[DFT-PBEsol] polar Pca2₁ orthorhombic ZrO2, (111) thin film under +3% biaxial strain (remark: not checked against measurements): a-axis lattice parameter = 5.327 Å, unit-cell edge b = 5.114 Å, lattice constant c = 5.116 Å
[DFT-r2SCAN] Gd-doped layered hexagonal GaN (16.7% of cation sites, layers held flat), pinned to the wurtzite polymorph's (0001) surface mesh, biaxial in-plane strain of -3%, cation disorder from a single Ga40Gd8N48 SQS (remark: not checked against measurements): a-axis lattice parameter = 3.199 Å, lattice constant c = 6.048 Å
[r2SCAN+rVV10] wurtzite AlN co-doped with Ca (4.17% of cation sites) and Ge (4.17% of cation sites), fully relaxed, single Al44Ca2Ge2N48 SQS (remark: not checked against measurements): a-axis lattice parameter = 3.131 Å, lattice constant c = 5.012 Å
[DFT-r2SCAN] hexagonal Mg2Ni: a-axis length = 5.150 Å, lattice parameter c = 13.105 Å [expt.: a = 5.18, c = 13.19 Å (Ca)]
[DFT (LDA)] polar orthorhombic HfO2 with Sn substituting for 6.25% of the cations, (001) film, +2% epitaxial strain, one Hf30Sn2O64 SQS supercell (remark: not checked against measurements): a-axis lattice parameter = 5.290 Å, unit-cell edge b = 5.077 Å, lattice constant c = 4.942 Å
[DFT-HSE06] wurtzite AlN co-doped with Mg (4.17% of cation sites) and Sn (4.17% of cation sites), fully relaxed, single Al44Mg2Sn2N48 SQS (remark: not checked against measurements): a-axis lattice parameter = 3.130 Å, lattice constant c = 5.006 Å
[DFT-r2SCAN] Ge2Rh2Sr (I4/mmm, No. 139): a-axis length = 4.189 Å, lattice parameter c = 10.877 Å [expt.: a = 4.193, c = 10.724 Å (powder XRD)]
[DFT (LDA)] polar orthorhombic ZrO2 (space group Pca2_1) with 3.12% of the cations replaced by La and 3.12% by Ta, fully relaxed, single Zr30LaTaO64 SQS (remark: not checked against measurements): a-axis lattice parameter = 5.223 Å, unit-cell edge b = 5.033 Å, lattice constant c = 5.047 Å